Simulation summary

## vacancy-ordered double perovskite Cl6Rb2Te (Fm-3m, no. 225), ε_biax = -3.6% in the (001) plane, all other strains zero
PBE0@PBE results
calculated band gap Eg: 3.95 eV
lab value: unstrained Cl6Rb2Te (Fm-3m): optical gap = 2.38 eV (300 K, diffuse reflectance)

## ordered PbS0.5Se0.5 (R-3m, no. 166), ε_biax = +4.5% in the (0001) plane, all other strains zero
TPSS results
calculated band gap Eg: 0.48 eV
lab value: unstrained PbS0.5Se0.5 (alloy, Fm-3m): band gap = 0.33 eV (300 K)

## ordered Hf0.25Ti0.75O2 (Cm, no. 8)
DFT-PBEsol results
calculated band gap Eg: 2.86 eV

## BiNaO6Sn2 (P4mm, no. 99), 3 GPa
DFT (LDA) results
calculated band gap Eg: 1.41 eV

## ordered Cd0.5Hg0.5Se (P-4m2, no. 115)
DFT-HSE06 results
calculated band gap Eg: 0.76 eV

## ordered Si0.5Ge0.5 (P21/m, no. 11), (001) biaxial strain, ε = +2%
DFT-PBE results
calculated band gap Eg: 0.28 eV
lab value: Si0.5Ge0.5 (alloy, amorphous): optical gap = 1.43 eV (film, hydrogenated a-Si,Ge:H, about 50 at.% Ge, magnetron sputtered, Tauc plot)

## Mg6S7Zn (R-3m, no. 166), +2% strain along the [0001] axis, no transverse cell relaxation
DFT-PBEsol results
calculated band gap Eg: 1.74 eV

## GaLiO2 (P63/mmc, no. 194)
PBE0+D4 results
calculated band gap Eg: 5.23 eV
lab value: GaLiO2 (Pna21): optical gap = 5.6 eV (at an unstated temperature, on a sample made by ion exchange)

## K2O (Fm-3m, no. 225)
PBEsol0 results
calculated band gap Eg: 4.17 eV

## AlInO3 (R3c, no. 161), (11-20) biaxial strain, ε = +4.5%
GW (G0W0 from PBE) results
calculated band gap Eg: 3.72 eV

## YCl3, sheet, +0.75% biaxial strain in its plane
HSE06@PBE results
calculated band gap Eg: 6.78 eV

## ordered Zr0.25Ti0.75O2 (C222, no. 21), uniaxial strain ε = -0.8% along [001]
DFT-PBE results
calculated band gap Eg: 2.28 eV

## PtRu3SiGe3 (Pm)
DFT-PBEsol results
calculated band gap Eg: 0.00 eV

## ordered Hf0.5Zr0.5S2, sheet, in-plane strain: +1.5%, biaxial
PBE0@PBE results
calculated band gap Eg: 3.11 eV

## FePt (R-3m, no. 166), (0001) biaxial strain, ε = -3%
WC results
remark: not the ground state
calculated band gap Eg: 0.00 eV
lab value: unstrained FePt (P4/mmm): band gap = 0 eV (metallic, no gap)

## BaCaO6Zr2 (Amm2, no. 38), same cell size and shape as BaSrZr2O6
PBE0@PBE results
calculated band gap Eg: 5.96 eV

## hexagonal BN, uniaxial strain ε = +2% along [1-100]
HSE06@PBE results
calculated band gap Eg: 4.72 eV
lab value: unstrained BN (h-BN, P63/mmc): band gap = 6.1 eV

## Cu2O (Pn-3m, no. 224)
GW (G0W0 from PBE) results
calculated band gap Eg: 1.01 eV
lab value: optical gap = 2.0 eV (cuprite, cubic Pn-3m, single crystal, 300 K, Cu K-edge RIXS)

## cubic HfO2 (Fm-3m)
GW (G0W0 from PBE) results
calculated band gap Eg: 5.40 eV
lab value: HfO2 (phase not stated): band gap = 5.68 eV

## BaCaO6Ti2 (P4mm, no. 99), (001) biaxial strain, ε = -1.5%
HSEsol results
calculated band gap Eg: 3.19 eV

## Ag2BiS4Sb (C2/m, no. 12)
DFT-PBEsol results
remark: doubtful: the gap is so narrow that the bands may be crossed or inverted
calculated band gap Eg: 0.12 eV

## 3C-AlN, (111) biaxial strain, ε = +2%
DFT-HSE06 results
calculated band gap Eg: 4.40 eV
lab value: unstrained AlN (zinc blende, F-43m): band gap = 5.34 eV (indirect)

## TiTaMo4 (P2/m), -0.75% biaxial strain in the (001) plane
revPBE results
calculated band gap Eg: 0.00 eV

## BiMgReSb (I4/mmm, no. 139), 3 GPa
LAK results
calculated band gap Eg: 0.00 eV